Computed values

With LDA, we obtain for inverse spinel Fe2CoO4 [Imma] a polycrystalline shear modulus G of 65.3 GPa, an aggregate Young's modulus of 180 GPa and an isotropic Poisson's ratio of 0.382. In the lab, Fe2CoO4 (Fd-3m) shows a Poisson's ratio of 0.307 (polycrystal, 95% dense, ultrasonic longitudinal and transverse speeds).
With RPBE, we obtain for V4Ba3O13 [C2/c] (remark: it relaxed far from the starting structure) a computed minimum vertical gap between the valence and conduction bands of 2.96 eV.
With revPBE+D3, we obtain for NaCl-type BaSe (remark: of the electrons alone, at long wavelengths) a n of 2.29 and a Δn of 0.000. Measurements on BaSe (Fm-3m) find a refractive index of 2.268 (cubic, at 589 nm, 298 K).
Calculations on Nowotny chimney-ladder Mn15Si26 with revPBE+D3 yield a volume of 11 A^3/atom. Experimentally, it has a volume of 12.18 Å³/atom (diffraction).
Calculations on CaIrO3 [Cmcm] with vdW-DF-cx yield an Ir spin magnetic moment m_s of 0.25 Bohr magnetons.
Calculations on rock-salt SrTe [Fm-3m] with rVV10 yield a bulk modulus of 34 GPa. In the lab, it shows a bulk modulus of 40 GPa.
Calculations on chalcopyrite SnZnP2 with revPBE yield a unit-cell parameter a of 5.744 Å and a lattice constant c of 11.509 Å. In the lab, SnZnP2 (I-42d) shows a = 5.65, c = 11.3 Å (chalcopyrite, 298 K).
Calculations on YB4 [P4/mbm] with HSEsol yield a formation energy per atom of -0.7 eV atom⁻¹. Experimentally, YB4 (P4/mbm) has a formation enthalpy of -261.7 kJ/mol (UB4 type, 298 K, reaction calorimetry with Pt).